Calculated properties

crystal; space group; case; method; result; lab value
HAlO2; Pmn21; -1.5% biaxial strain in the (001) plane; PBEsol; "longest center-to-vertex distance in the Al coordination polyhedron 1.980 Å; strain component in the direction normal to (001) 0.619 %"; -
platinum (Pt); -; under 1.5 GPa; GFN1-xTB (tight binding); atomic volume 17.2 Å^3/atom; Pt (Fm-3m) at ambient pressure: volume 15.09 Å³/atom (diffraction)
2H-silicon carbide; P6_3mc; -; PBEsol; bulk modulus K 223 GPa; SiC (phase not stated): bulk modulus 213 GPa (ceramic)
NiSe; P63/mmc; on the lattice of NiS; PBEsol; "electronic DOS in a window of about ±0.2 eV centered on the Fermi energy 0.519 states/eV per atom; Fermi velocity averaged over the Fermi surface 4.604 10⁵ m/s; largest on-site spin moment 0.000 μ_B"; -
tetragonal ordered In0.5Sc0.5N; P-4m2; -; PBEsol; ΔE_f -0.88 eV atom⁻¹; -
SnPb3Te4; Pm-3m; -; PBE; atomic volume 34.7 Å^3/atom; -
zinc-blende ZnS; -; under 1.5 GPa; PET-OMAD-S (machine-learned potential); "direction-averaged lattice contribution to the thermal conductivity at 300 K 45.50 W/(m K); lattice thermal conductivity (κ_xx + κ_yy + κ_zz)/3 at 300 K with one isotope per element 54.13 W/(m K)"; ZnS (F-43m) at ambient pressure: thermal conductivity 27 W/(m K) (300 K)
tetragonal Rh2SrGe2; I4/mmm; -; PET-MAD-S 1.6 (machine-learned potential); atomic volume 19.2 Å^3/atom; -